{"compound": "monoclinic Sn₂NiCu₃Ag₂", "space_group": "Pm", "system": "neutral Cu-on-Ag antisite (Cu_Ag) (next to 2 Ag, 6 Cu and 4 Sn), 32-atom cell", "method": "hybrid DFT (HSE06)", "DOS within ~0.4 eV of E_F [states/eV per atom]": 0.274}
{"compound": "orthorhombic Tl₅AlGa₃Hf₃", "space_group": "F222", "method": "DFT (r2SCAN)", "density [g/cm3]": 12.01, "mean nearest-neighbour (NN) spacing [Å]": 2.836, "unit-cell parameter a [Å]": 5.801, "b-axis length [Å]": 9.810, "lattice parameter c [Å]": 17.43, "average distance from Al to its 12 nearest neighbors [Å]": 3.059}
{"compound": "monoclinic Ga₂SSe₂", "space_group": "Cc", "system": "neutral S-site vacancy (V_S), 30-atom cell, from the pure elements", "method": "hybrid DFT (HSE06)", "energy of formation [eV]": 1.66}
{"compound": "triclinic In₂Rb₄S₅", "space_group": "P1̄", "system": "Zn replacing In (Zn_In) (site 2 of 2), 1 in 8", "method": "DFT (r2SCAN)", "net spin magnetisation per cell [μ_B]": 1, "maximum site-projected spin moment [μ_B]": 0.391}
{"compound": "(1 0 0)-oriented tetragonal Ga₂In₂Ba surface", "space_group": "I4/mmm", "system": "4.7 Å film", "method": "MS-B86bl", "electron work function [eV]": 3.41}
{"compound": "(0 0 1)-oriented monoclinic NiSiO₃ surface", "space_group": "C2/c", "system": "4.9 Å film", "method": "DFT (PBEsol)", "remark": "doubtful: the cells may differ in a second way, such as a distortion that only some of them made, so their differences needn't come from the stated change", "calculated band gap [eV]": 0.00}
{"compound": "Mg3Ga2GeO8", "space_group": "Cm", "system": "neutral Mg-on-Ga antisite (site 2 of 2), 28-atom cell", "method": "WC", "remark": "doubtful", "calculated width of the largest electronic gap close to E_F [eV]": 1.992}
{"compound": "V5Ga3", "space_group": "I-4m2", "system": "(100) surface, 7.3 Å film", "method": "hybrid DFT (HSE06)", "remark": "doubtful: it includes the strain energy of another functional's geometry", "E_surf [J/m²]": 2.41}
{"compound": "tetragonal InAgMg₂S₄", "space_group": "I4̄2m", "method": "hybrid DFT (HSE06)", "calculated width of the largest electronic gap close to E_F [eV]": 2.821, "calculated energy gap between occupied and unoccupied states [eV]": 2.821}
{"compound": "cubic BaKSb", "space_group": "F4̄3m", "method": "DFT (r2SCAN)", "remark": "doubtful", "orientationally averaged effective hole mass (harmonic average) [m0]": 1.188}
{"compound": "(112̄0)-oriented rhombohedral Ca₆Ba surface", "space_group": "R3̄", "system": "8.2 Å film", "method": "AM05", "DOS within ~0.2 eV of E_F [states/eV per atom]": 1.112}
{"compound": "triclinic In₂CuSe₃Cl", "space_group": "P1", "system": "neutral Cl-site vacancy (V_Cl), 35-atom cell, from the pure elements", "method": "DFT (r2SCAN)", "energy of formation [eV]": 2.94}
{"compound": "monoclinic Pb₂Na₂S₃", "space_group": "C2/m", "method": "r2SCAN+SOC", "remark": "doubtful: it includes the strain energy of another functional's geometry", "ΔH_f [eV per atom]": -0.86}
{"compound": "rhombohedral Hg₂Cd₃SeTe₄", "space_group": "R3m", "method": "Stillinger-Weber (force field)", "shear modulus (VRH average) [GPa]": 18.93, "VRH Young's modulus [GPa]": 49.73, "elastic stiffness constant C11 [GPa]": 71.94, "elastic stiffness constant C12 [GPa]": 31.79, "elastic stiffness constant C13 [GPa]": 29.51, "elastic stiffness constant C33 [GPa]": 74.74}
{"compound": "rhombohedral Nb₃TiC₂N₂", "space_group": "R3m", "system": "neutral Ti-site vacancy (V_Ti), 32-atom cell", "method": "DFT (r2SCAN)", "DOS within ~0.4 eV of E_F [states/eV per atom]": 0.316}
{"compound": "tetragonal Au₆Pd", "space_group": "P4/mmm", "system": "neutral Pd-site vacancy (V_Pd), 28-atom cell", "method": "DFT (r2SCAN)", "DOS within ~0.4 eV of E_F [states/eV per atom]": 0.270}
{"compound": "tetragonal Bi₃PdZr₂", "space_group": "P4̄m2", "method": "DFT (PBEsol)", "mean atomic volume [A^3/atom]": 23.5}
{"compound": "monoclinic Zn₂MgO₃", "space_group": "Cc", "method": "HISS", "calculated E_g^dir [eV]": 4.160, "measured": "Zn2MgO3 (alloy, P63mc): band gap 3.99 eV (film, optical transmission)"}
{"compound": "double perovskite ScBa₂SbO₆", "system": "Ge replacing Sb (Ge_Sb), 1 in 4", "method": "r2SCAN+rVV10", "remark": "doubtful", "net spin magnetisation per cell [μ_B]": 0.937}
{"compound": "monoclinic Bi₂Sb₄Se₄Te₅", "space_group": "Cm", "system": "two-dimensional (2D) nanosheet, 2 layers", "method": "N12", "calculated band gap [eV]": 0.25}
{"compound": "(1 0 1)-oriented tetragonal IrTa₄ surface", "space_group": "I4/m", "system": "9.0 Å film", "method": "PET-OMAD-S (machine-learned potential)", "E_surf [J/m²]": 2.98}
{"compound": "(1 0 0)-oriented tetragonal NiCoCaSi₂ surface", "space_group": "I4̄m2", "system": "3.9 Å film", "method": "hybrid DFT (HSE06)", "remark": "doubtful: it includes the strain energy of another functional's geometry", "E_surf [J/m²]": 1.59}
{"compound": "tetragonal ZnCdTe₂", "space_group": "P4̄m2", "method": "r2SCAN+D3(BJ)", "calculated width of the largest electronic gap close to E_F [eV]": 1.435, "calculated energy gap between occupied and unoccupied states [eV]": 1.435}
{"compound": "monoclinic Sn₂TiWS₈", "space_group": "C2/m", "system": "neutral S-on-Sn antisite (S_Sn), 24-atom cell, from the pure elements", "method": "hybrid DFT (HSE06)", "remark": "doubtful: it includes the strain energy of another functional's geometry", "energy of formation [eV]": 2.82}